| crystal | symmetry | case | experiment | method | remark | calculated lowest direct bandgap [eV] |
|---|---|---|---|---|---|---|
| Cs2NiH4 | I4/mmm | (100) surface, 9.1 Å film | - | GGA-PBEsol | - | 1.302 |
| Ga6Te5Se | Cm | - | - | HSEsol | - | 1.487 |
| germanium telluride (GeTe) | - | (100)-oriented slab, slab thickness of about 12 Å | - | HSE | - | 0.754 |
| cesium auride oxide (Cs3AuO) | P63/mmc | (10-10) slab, 13.4 Å thin film | - | r²SCAN | - | 1.739 |
| RbLiZnO2(100) | C2/m | 14.3 Å thin film | - | r2SCAN+D4 | - | 2.057 |
| zinc-blende boron phosphide(110) | - | 19.2 Å thin film | BP (F-43m): smallest direct gap 4.25 eV (film, photo- and electroreflectance) | HSE | - | 2.300 |
| SrAlSiH | P3m1 | (11-20) surface, 16.8 Å film | - | GGA-PBEsol | - | 0.941 |
| Zr2TiO6 | P42/mnm | - | - | r²SCAN | - | 3.036 |
| antimony telluride (Sb2Te3) | Fdd2 | (110) slab, 9.5 Å thin film | - | HSE12 | - | 1.306 |
| CaBi | P63/mmc | (10-10) surface, 8.4 Å film | - | HSE | doubtful | 0.915 |
| pyrite-type SiN2 | - | - | - | rSCAN | - | 6.462 |
| MgRuO4(001) | P2/c | 7.6 Å thin film | - | HSE | doubtful | 0.961 |